Simulation summary

According to HSE12s, ZnSnAs2 (space group R3m) has a V/N of 25.5 Å^3/atom. Experiment gives ZnSnAs2 (I-42d) a volume of 25.04 Å³/atom (diffraction).
According to DFT-r2SCAN, MoAgGa2 (space group P4/mmm) has a V/N of 15.4 Å^3/atom.